Simulation summary

Crystal; Space group; Theory; Atomic volume [Å³/atom]; experiment
CsCl-type NiMn; -; r²SCAN; 12; volume = 13.23 Å³/atom (diffraction)
NbVC2; R-3m; r²SCAN; 10; -
CaTe; F-43m; r²SCAN; 44; CaTe (Fm-3m): volume = 31.93 Å³/atom (diffraction)
orthorhombic Hf2Pb2BaS7; Cmc21, no. 36; r2SCANh; 25; -